Calculated properties

CaCN2 in R-3m | r2SCAN | hole mass (harmonic mean over directions) 0.868 m_e
Nb3Sn in Pm-3m | PET-MAD-S 1.6 (machine-learned potential) | formation energy -0.12 eV per atom; vs measured: NbSn0.3333 (alloy, Pm-3n): formation enthalpy -21.59 kJ/mol, or -0.1678 eV/atom (298 K, Knudsen effusion mass spectrometry at high temperature)